According to MACE-MPA-0 (machine-learned potential), LiBa2TiO6 in Fm-3m (remark: without LO-TO splitting) has a maximum zone-center phonon frequency (no LO-TO splitting) of 591 cm^-1.
At the r2SCAN meta-GGA level, Li₂PdH₆ in Fm3̄m (remark: without LO-TO splitting) shows a maximum zone-center phonon frequency (no LO-TO splitting) of 2041 cm^-1.
At the r2SCAN meta-GGA level, Ba₂Ge in Fm3̄m (remark: without LO-TO splitting) shows a maximum zone-center phonon frequency (no LO-TO splitting) of 106 cm^-1.
According to DFT (PBEsol), Cu₂Te₂S in C2/m (+3% equibiaxial strain in (001)) (remark: without LO-TO splitting) has a maximum zone-center phonon frequency (no LO-TO splitting) of 279 cm^-1.
At the PET-MAD-S 1.6 (machine-learned potential) level, CaPt₄Ag in F4̄3m (remark: without LO-TO splitting) shows a maximum zone-center phonon frequency (no LO-TO splitting) of 244 cm^-1.
At the DFT (PBEsol) level, TaMoIr₁₀ in C2/m (remark: without LO-TO splitting) shows a maximum zone-center phonon frequency (no LO-TO splitting) of 221 cm^-1.
According to SevenNet-0 (machine-learned potential), ZnNi₄AlP in P4/mmm (remark: without LO-TO splitting) has a maximum zone-center phonon frequency (no LO-TO splitting) of 310 cm^-1.
According to r2SCAN meta-GGA, cesium hexafluoroaurate in R3̄m ((0001) plane strained biaxially by +1%, remaining dimensions unchanged) (remark: without LO-TO splitting) has a maximum zone-center phonon frequency (no LO-TO splitting) of 625 cm^-1. Experiment gives unstrained CsAuF6 (R-3) a highest zone-centre phonon of 640 cm⁻¹ (powder, infrared absorption).
According to SevenNet-l3i5 (machine-learned potential), SrPt2Au3 in P6/mmm (remark: without LO-TO splitting) has a maximum zone-center phonon frequency (no LO-TO splitting) of 167 cm^-1.
According to HSE06 hybrid DFT, RbCu3SSe in P3m1 (remark: without LO-TO splitting) has a maximum zone-center phonon frequency (no LO-TO splitting) of 398 cm^-1.
According to r2SCAN meta-GGA, HfS2 in P21/c (remark: without LO-TO splitting) has a maximum zone-center phonon frequency (no LO-TO splitting) of 405 cm^-1. Experimentally, HfS2 (1T, P-3m1) has a highest zone-centre phonon of 340.2 cm⁻¹ (300 K, Raman scattering).
According to HSE12s, ZrAgIn in P63/mmc (remark: without LO-TO splitting) has a maximum zone-center phonon frequency (no LO-TO splitting) of 202 cm^-1.
At the r2SCAN meta-GGA level, W₂IrPt in Cmmm (remark: without LO-TO splitting) shows a maximum zone-center phonon frequency (no LO-TO splitting) of 198 cm^-1.
According to vdW-DF-cx, greenockite (cadmium sulfide) (+1.5% shear, axes [0001] and [11̄00]) (remark: without LO-TO splitting) has a maximum zone-center phonon frequency (no LO-TO splitting) of 296 cm^-1. In the lab, CdS (F-43m) shows a highest zone-centre phonon of 246 cm⁻¹ (film, 4.1 nm, 100 K, in situ resonant Raman).
At the r2SCAN meta-GGA level, Zn₄LaCd in P4/mmm (remark: without LO-TO splitting) shows a maximum zone-center phonon frequency (no LO-TO splitting) of 150 cm^-1.
At the MACE-MPA-0 (machine-learned potential) level, ordered CdS₀.₈Te₀.₂ in P3m1 (at the lattice parameters of Hg₅S₄Te) (remark: without LO-TO splitting) shows a maximum zone-center phonon frequency (no LO-TO splitting) of 259 cm^-1.